{"compound": "ordered Cd0.5Zn0.5S", "space_group": "Ima2", "system": "biaxially strained by -3% in the (100) plane", "method": "Stillinger-Weber (force field)", "volume [Å³ per atom]": 21.4}
{"compound": "ordered NiGe0.25Si0.75", "space_group": "R3", "method": "MACE-MPA-0 (machine-learned potential)", "volume [Å³ per atom]": 11.7}
{"compound": "CMo2NTi2", "space_group": "I-4m2", "method": "DFT-r2SCAN", "volume [Å³ per atom]": 12.7}
{"compound": "B2Ru3Zr", "space_group": "P6/mmm", "method": "DFT-PBE", "volume [Å³ per atom]": 12.7}
{"compound": "alpha-quartz O2Si", "system": "biaxially strained by +1.2% in the (10-10) plane", "method": "non-SCC DFTB (tight binding)", "volume [Å³ per atom]": 12.6, "experiment": "unstrained O2Si (P3221): volume = 12.55 Å³/atom (diffraction)"}
{"compound": "Ta5As6", "space_group": "P63/mcm", "method": "PET-OMAD-S (machine-learned potential)", "volume [Å³ per atom]": 17.9}
{"compound": "N3NbTaV", "space_group": "P-6", "system": "biaxially strained by +1% in the (11-20) plane", "method": "PET-OMat-S (machine-learned potential)", "volume [Å³ per atom]": 11.0}
{"compound": "GePtRuSi", "space_group": "Pm", "method": "DFT-PBE", "volume [Å³ per atom]": 15.3}
{"compound": "FeB-type HfSi", "space_group": "Pnma", "system": "biaxially strained by +0.5% in the (001) plane", "method": "DFT-PBEsol", "volume [Å³ per atom]": 16.9, "experiment": "unstrained HfSi (Pnma): volume = 16.97 Å³/atom (diffraction)"}
{"compound": "Hf2NbO8Zr", "space_group": "P-4m2", "system": "uniaxially strained by -0.75% along [110]", "method": "MACE-MPA-0 (machine-learned potential)", "volume [Å³ per atom]": 11.2}
{"compound": "Ge2Ga2Te5", "space_group": "P-3m1", "method": "rVV10", "volume [Å³ per atom]": 28.6}
{"compound": "face-centered cubic Ni", "method": "DFT (LDA)", "volume [Å³ per atom]": 10.0, "experiment": "volume = 10.94 Å³/atom (diffraction)"}